r2SCAN run on Nb3Zn (Pm-3m) finished: density of states within about 0.2 eV of the Fermi level = 1.256 states/eV per atom, Drude plasma energy (mean over directions) = 6.412 eV, resistivity times mean free path, ρλ (mean over directions) = 6.008 10⁻¹⁶ Ω m²
r2SCAN run on Hf2WSi6 (C222) finished: phonon-limited resistivity at 300 K = 17.8 μΩ cm
HLE16 run on K2HfCl2I4 (C2/m, No. 12) finished: calculated smallest direct gap = 2.355 eV
PBEsol on HSE06 bands with spin–orbit coupling run on GaBNAs (P-6m2, No. 187) finished: hole mobility at 300 K (in the basal plane) = 1039 cm²/(V s), hole mobility at 300 K (along c) = 97.88 cm²/(V s), hole mobility at 300 K (in the strained plane, on average) = 1039 cm²/(V s), hole mobility at 300 K (normal to the strained plane) = 97.88 cm²/(V s)
DD-RSH-CAM run on RbBrF2 (P63/mmc), +1.5% shear strain between [0001] and [1-100] finished: calculated smallest direct gap = 8.037 eV
PBEsol+D3(BJ) run on CsH2I (Pmmn, No. 59) finished: volume = 27.4 Å³ per atom
optB88-vdW run on K2Ag2ThS4 (C2/m, No. 12), +1.6% uniaxial deformation along [100] finished: energy relative to the unstrained cell = 1.277 meV/atom, uniaxial stress, positive in tension = 1.079 GPa
RS-DDH run on Cs2TiSe3 (Cmcm, No. 63), under biaxial strain of +1% in the (010) plane finished: calculated smallest direct gap = 2.398 eV
r2SCAN run on VWRhAu (Pmmm, No. 47) (remark: without LO-TO splitting) finished: highest zone-center phonon = 234 cm⁻¹
HSE06 run on Au2C (P6_3/mmc, No. 194) finished: density of states within about 0.2 eV of the Fermi level = 0.372 states/eV per atom
r2SCAN run on SrCaBi2O6 (R3, No. 146), under biaxial strain of -2.25% in the (10-10) plane finished: static dielectric constant = 22.0
rVV10 run on 1T-ZrTe2 (P-3m1, No. 164) finished: density of states within about 0.2 eV of the Fermi level = 0.318 states/eV per atom, mean Fermi velocity = 4.190 10⁵ m/s
PET-MAD-S 1.6 (machine-learned potential) run on Ba2GaVO6 (Fm-3m, No. 225) finished: bulk modulus = 170 GPa
r2SCAN run on InAl3AsSb3 (R3m, No. 160) (remark: doubtful: the gap is so narrow that the bands may be inverted) finished: hole mass (harmonic mean over directions) = 0.156 m_e
LDA run on Te2As2S (R-3m, No. 166) finished: calculated band gap = 0.57 eV
PBEsol run on In2CS (P-4m2) finished: bulk modulus = 86 GPa
MACE-MPA-0 (machine-learned potential) run on VNi2 (Cmcm, No. 63) finished: volume = 11.6 Å³ per atom; vs observed: VNi2 (Immm): volume = 11.57 Å³/atom (diffraction)
HSE06 run on Co3PtAl4 (R3, No. 146) finished: density of states within about 0.4 eV of the Fermi level = 0.169 states/eV per atom, spin polarisation near the Fermi level = 25.31 %, largest spin moment on one atom = 1.785 μB
PBEsol run on ordered BaZn0.5Cd0.5 (P4/mmm, No. 123), lattice fixed to that of Ba2ZnIn finished: density of states within about 0.2 eV of the Fermi level = 0.735 states/eV per atom, mean Fermi velocity = 5.559 10⁵ m/s, Drude plasma energy (mean over directions) = 4.672 eV, Drude plasma energy (in the basal plane) = 4.652 eV, Drude plasma energy (along c) = 4.711 eV, resistivity times mean free path, ρλ (mean over directions) = 14.86 10⁻¹⁶ Ω m²
HSE12 run on MgMoN2 (P63/mmc), +1% biaxial strain in the (0001) plane finished: calculated band gap = 1.20 eV
TM run on SrAg (Pm-3m, No. 221) finished: density of states within about 0.2 eV of the Fermi level = 0.809 states/eV per atom, mean Fermi velocity = 5.998 10⁵ m/s
PBEsol run on Sr2CaPbTe4 (P2/m, No. 10) finished: formation energy = -1.36 eV per atom
r2SCAN run on Tl2BaPtO4 (I-4m2) finished: formation energy = -1.14 eV per atom
r2SCAN+D3(BJ) run on orthorhombic ZnSiN2 (Pna2_1, No. 33) finished: volume = 10.2 Å³ per atom
r2SCAN run on Ca2STe (R-3m) finished: elastic constant C33 = 85.05 GPa, elastic constant C44 = 39.27 GPa, Poisson's ratio (Hill average) = 0.224, longitudinal speed of sound in a polycrystal = 5.077 km/s, transverse speed of sound in a polycrystal = 3.028 km/s, elastic Debye temperature = 330.1 K
rev-vdW-DF2 run on AlTe (R3m, No. 160) (remark: without LO-TO splitting) finished: highest zone-center phonon = 426 cm⁻¹
LDA run on CrCo3 (Pm-3m) finished: density of states within about 0.2 eV of the Fermi level = 1.401 states/eV per atom, mean Fermi velocity = 2.205 10⁵ m/s
r2SCAN run on BaAuZn2 (R-3m, No. 166) (remark: doubtful) finished: resistivity from phonons at 300 K (in the basal plane) = 69.12 μΩ cm, resistivity from phonons at 300 K (along c) = 314.3 μΩ cm, electron-phonon coupling constant λ = 1.964, electrons' mean free path at 300 K = 1.560 nm
GFN1-xTB (tight binding) run on ordered Sn0.4Si0.6 (Imm2, No. 44), P = 3 GPa finished: volume = 25.0 Å³ per atom
PBEsol+DMFT run on ScZrV2Bi2 (I4mm, No. 107) finished: calculated band gap = 0.00 eV
r2SCAN run on Ga2AlN3 (P3m1, No. 156), +1.5% uniaxial deformation along [0001] finished: energy relative to the unstrained cell = 2.953 meV/atom, uniaxial stress, positive in tension = 5.923 GPa
DD-RSH-CAM run on Cs2AuInH6 (Cm, No. 8) finished: calculated band gap = 5.69 eV